Calculated properties

Within DFT (PBE), Cd2AsBr [P3m1] is found to have a volume per atom of 32.9 Å3/atom. ZnCo2Te4 [Fd-3m] was studied in PET-OMat-S (machine-learned potential), where its volume per atom equals 23.7 Å3/atom. Within DFT (PBEsol), MgNiF4 [Cmmm] is found to have a volume per atom of 10.9 Å3/atom. ordered Sn0.5Ge0.5Se [Pmc2_1] (-1.5% uniaxial strain along [100]) was studied in rVV10, where its volume per atom equals 26.9 Å3/atom. K2Na2OI2 [I4/mmm] (+2.4% biaxial strain in the (001) plane) was studied in PET-OMAD-S+D3(BJ) (machine-learned potential), where its volume per atom equals 29.1 Å3/atom. HfW3C2 [P6_3/mmc] (+2% biaxial strain in the (0001) plane) was studied in DFT (PBEsol), where its volume per atom equals 13.4 Å3/atom. HfNbCrN3 [P3m1] was studied in SevenNet-l3i5 (machine-learned potential), where its volume per atom equals 10.5 Å3/atom. Within DFT (r2SCAN), cubic perovskite barium ruthenate (remark: doubtful) is found to have a volume per atom of 13.0 Å3/atom. Experiment gives BaRuO3 (R-3m) a volume of 13.78 Å³/atom (diffraction). Within DFT (PBEsol), CeHf3Si4 [Pm] (+0.5% uniaxial strain along [100]) is found to have a volume per atom of 18.1 Å3/atom. Within SevenNet-l3i5+D3(BJ) (machine-learned potential), SnGeSb4Se8 [P1] is found to have a volume per atom of 27.7 Å3/atom. Within CHGNet 0.3.0 (machine-learned potential), strontium nickel tungstate [P4/mbm] is found to have a volume per atom of 12.8 Å3/atom. In experiments on Sr2NiWO6 (I4/m), the volume is 12.22 Å³/atom (diffraction). Within rev-vdW-DF2, Ta3NbC4 [Cmmm] (-3% uniaxial strain along [010]) is found to have a volume per atom of 10.8 Å3/atom.